Computed values

Compound  Space group  Case  Method  Remark  Result  experiment
MgO2Zn  P3m1, trigonal  +2.4% uniaxial strain along [0001]  PBE  -  mean transverse strain -0.689 %  -
GaTe  -  atomically thin sheet, on the lattice of GaSe  HSE06  -  computed band gap 1.6 eV  -
8H-SZn  P63mc, hexagonal  -  SevenNet-l3i5+D3(BJ) (machine-learned potential)  -  volume 20 Å³ per atom  volume = 19.71 Å³/atom (8-layer polytype, diffraction)
GeN8Si2Sn3  Pm, monoclinic  -0.75% biaxial strain in the (010) plane  PBEsol  -  lattice constant a 8.185 Å; lattice constant b 3.189 Å; lattice constant c 8.242 Å; density 5.255 g/cm³; mean distance to the nearest neighbour 1.836 Å; shortest distance from N to its first shell of neighbours 1.724 Å  -
LiNbO3  C2/m  -  LDA  -  mean electron effective mass 1.29 electron masses  -
AgTl4  Im-3m, cubic  at 2 GPa  MACE-MPA-0 (machine-learned potential)  -  bulk modulus 33 GPa  -
AlMgO4Sc  R3m, rhombohedral  at 8 GPa  SCAN  -  computed band gap 5.3 eV  -
zincblende GaP  -  -1.2% biaxial strain in the (001) plane  MACE-MPA-0 (machine-learned potential)  -  volume 21 Å³ per atom  unstrained GaP (F-43m): volume = 20.24 Å³/atom (diffraction)
O3W  Pm-3m, cubic  -  PBE  -  energy relative to the Pbca structure 30.21 meV/atom  -
LaS4V  P2/m, monoclinic  -  rVV10  doubtful: it includes the strain energy of another functional's geometry  formation energy -1.2 eV per atom  -
rocksalt FRb  -  -  PBEsol  -  density 3.943 g/cm³; mean distance to the nearest neighbour 2.802 Å; lattice constant a 5.604 Å; mean distance from the Rb site to its 6 nearest neighbours 2.802 Å  density = 3.843 g/cm³ (rock salt, polycrystal), a = 5.64 Å (cF8)
vacancy-ordered double perovskite Cl6Cs2Pb  -  -  PBE  -  Poisson's ratio (Hill average) 0.287; longitudinal speed of sound in a polycrystal 1.948 km/s; transverse speed of sound in a polycrystal 1.065 km/s; elastic Debye temperature 107.8 K  -